Q: What does PBEsol give for wurtzite BN?
A: The energy of formation is -1.37 eV/atom.
In experiments on it, the formation enthalpy is -263.2 kJ/mol, or -1.364 eV/atom (powder, 298.15 K, fluorine bomb calorimetry).